Computed values

HSE06 predicts that CsRb2NbSe3Te (No. 8) (+3% strain applied along the [010] axis) has a calculated lowest direct bandgap of 2.626 eV.
vdW-DF2 predicts that K2HgSiSe4 (No. 121) (+2.4% strain applied along the [001] axis) has a calculated band gap of 1.07 eV.
r2SCAN+rVV10+SOC gives Na2LaBiTeS3 (No. 6) (+1% strain along the [001] axis, no transverse cell relaxation) a strain-induced change in total energy of 0.611 meV atom⁻¹ and a uniaxial tensile stress (negative in compression) of 0.731 GPa.
Experimentally, Ba2In2O5 (Ima2) has an optical gap of 2.94 eV (at an unstated temperature, by diffuse reflectance spectroscopy, on a polycrystal). evGW0@r2SCAN predicts that barium indate (No. 121) has a calculated lowest direct bandgap of 3.392 eV.
GLLB-SC gives HfSiC2 (P63mc) (on the lattice of TiSiC2) a calculated lowest direct bandgap of 1.836 eV.
r2SCAN+rVV10 gives thallium antimony telluride (No. 160) a calculated band gap of 0.28 eV.
HSE06 predicts that MgCu4P2 (No. 136) (-0.8% biaxial strain parallel to (001)) has a density of states within about 0.4 eV of the Fermi energy of 0.082 states/eV per atom, a strain-induced change in total energy of 0.885 meV atom⁻¹ and a mean in-plane stress (negative in compression) of -1.382 GPa.
PBEsol+DMFT gives Sr2CrTaO6 (No. 87) (remark: not the ground state) a max. long-lived d moment (PM state) of 2.891 μ_B and a maximum instantaneous local moment of a d shell of 3.041 μ_B.